RbTlTe2 (space group No. 194); WC; B0 27 GPa
Ga2AlSb3 (space group P3m1); PBE; arithmetic mean of the Voigt and Reuss shear moduli 27.61 GPa; polycrystalline Young's modulus (Hill) 68.63 GPa; elastic stiffness coefficient c11 85.11 GPa; elastic stiffness coefficient c12 26.34 GPa; elastic stiffness coefficient c13 20.93 GPa; elastic stiffness coefficient c33 93.74 GPa
GaTe, sheet; r²SCAN+D3(BJ); ionization potential 5.5 eV
half-Heusler ZrCoBi; rSCAN; computed band gap Eg 1.2 eV
AgTaO3 (space group Pm-3m), -3% biaxial strain in the (001) plane, other dimensions held; PBEsol; electron band mass 0.33 m₀
Na2CaOF2 (space group No. 123), biaxially strained by +0.5% in the (001) plane; PBEsol; lattice parameter along the a axis 4.670 Å; c-axis lattice parameter 4.547 Å; ρ_calc 2.345 g/cm3; average nearest-neighbor distance 2.274 Å; shortest O–neighbor distance in the first coordination shell 2.274 Å; maximum distance from O to its first-shell neighbors 2.335 Å
GaAs (space group No. 194), same cell size and shape as AlAs; PBEsol; near-Fermi-level density of states (DOS, window half-width ≈ 0.2 eV) 0.380 states/eV per atom; avg. Fermi velocity vF 8.479 10⁵ m/s
LuAg2RuO4 (space group C2/m); SevenNet-0 (machine-learned potential); B0 125 GPa
CrOCl, sheet, in-plane strain: +1.6%, biaxial; r2SCAN; magnetization M 1.0 μB/atom
Mg3SeTe2 (space group No. 119); SevenNet-0 (machine-learned potential); arithmetic mean of the Voigt and Reuss shear moduli 13.99 GPa; polycrystalline Young's modulus (Hill) 37.43 GPa; elastic stiffness coefficient c11 61.79 GPa; elastic stiffness coefficient c12 21.28 GPa; elastic stiffness coefficient c13 32.00 GPa; elastic stiffness coefficient c33 51.53 GPa
Hf4N3 (space group I4/mmm), -1.5% uniaxial strain along [001]; PET-OMat-S (machine-learned potential); average volume per atom 13 A^3/atom
HfNbO4 (space group No. 166); PBEsol; lattice parameter along the a axis 3.514 Å; c-axis lattice parameter 17.39 Å; ρ_calc 8.989 g/cm3; average nearest-neighbor distance 2.153 Å; shortest O–neighbor distance in the first coordination shell 2.149 Å; maximum distance from O to its first-shell neighbors 2.189 Å
Si2CGe (space group R3m), +3% uniaxial strain along [0001]; PBEsol; average volume per atom 15 A^3/atom
PdNi (space group No. 166), biaxially strained by +1% in the (0001) plane; LDA; magnetization M 0.5 μB/atom
Zr2TiN3 (space group P-3m1), -1.5% biaxial strain in the (0001) plane; PBEsol; near-Fermi-level density of states (DOS, window half-width ≈ 0.2 eV) 0.336 states/eV per atom; strain energy 7.155 meV/atom; mean in-plane stress (negative in compression) -7.094 GPa
ordered Hf0.5Ti0.5N (space group No. 123), biaxially strained by +1% in the (100) plane; WC; near-Fermi-level density of states (DOS, window half-width ≈ 0.2 eV) 0.403 states/eV per atom; avg. Fermi velocity vF 7.461 10⁵ m/s
Sr2HfSnO6 (space group No. 225); r2SCAN (remark: without LO-TO splitting); maximum zone-center phonon frequency (no LO-TO splitting) 852 cm-1
Al3B5N4As4 (space group No. 8); optB88-vdW; formation energy -0.3 eV atom⁻¹
GaAl2P3 (space group No. 119); PBEsol; hole effective mass (harmonic mean over directions) 0.296 m₀
monoclinic MnSb2S4 (space group No. 12), biaxially strained by -1.5% in the (001) plane; HSEsol; maximum local spin moment 4.450 μ_B
ordered Hf0.5Zr0.5O2 (space group No. 12); PET-OMat-S (machine-learned potential) (remark: without LO-TO splitting); maximum zone-center phonon frequency (no LO-TO splitting) 753 cm-1
Ni3In (space group Pm-3m); PW91; near-Fermi-level density of states (DOS, window half-width ≈ 0.2 eV) 1.063 states/eV per atom; avg. Fermi velocity vF 2.238 10⁵ m/s; degree of spin polarisation around EF -44.53 %; maximum local spin moment 0.218 μ_B
Cu2Sc3GaO8 (space group No. 166), biaxially strained by -1.5% in the (11-20) plane; MACE-MPA-0 (machine-learned potential); strain energy 3.965 meV/atom; mean in-plane stress (negative in compression) -3.587 GPa
YGaN2 (space group No. 166); PBEsol; average volume per atom 12 A^3/atom
Ga3Al3P4As2 (space group Pmm2); GW (G0W0@PBE); computed band gap Eg 2.0 eV
Ga2Al3BN6 (space group No. 156); PET-OMAD-S (machine-learned potential); arithmetic mean of the Voigt and Reuss shear moduli 73.58 GPa; polycrystalline Young's modulus (Hill) 197.0 GPa; elastic stiffness coefficient c11 286.6 GPa; elastic stiffness coefficient c12 198.9 GPa; elastic stiffness coefficient c13 112.0 GPa; elastic stiffness coefficient c33 416.4 GPa
Cd2SSe (space group P-4m2), P-4m2 order with 67% unlike pairs; PBEsol; ΔE relative to the I212121 configuration 1.903 meV/atom
In2GaAlO6 (space group No. 8); PBEsol; average volume per atom 12 A^3/atom
Te11Se (space group C2), +1% biaxial strain in the (001) plane; PBEsol; lattice parameter along the a axis 14.92 Å; cell length b 8.545 Å; c-axis lattice parameter 5.963 Å; ρ_calc 6.478 g/cm3; average nearest-neighbor distance 2.842 Å; shortest Te–neighbor distance in the first coordination shell 2.695 Å
Li2CoCl4 (space group No. 65), ε_biax = -4.5% in the (001) plane, all other strains zero; PBEsol; magnetization M 0.4 μB/atom; vs experimental value: unstrained Li2CoCl4 (Cmmm): saturation moment per atom = 0.34 μB (powder, in a saturating field, 2.5 K, SQUID magnetisation at 70 kOe)
ordered Sc0.5In0.5N (space group No. 166), biaxially strained by -1% in the (0001) plane; PBEsol; average volume per atom 12 A^3/atom
brookite TiO2, uniaxial strain ε = +3% along [010]; PBE; hole effective mass (harmonic mean over directions) 1.474 m₀; strain energy 5.384 meV/atom; uniaxial tensile stress (negative in compression) 5.540 GPa; vs experimental value: unstrained TiO2 (anatase, I41/amd): hole mass = 0.8 m_e (298 K)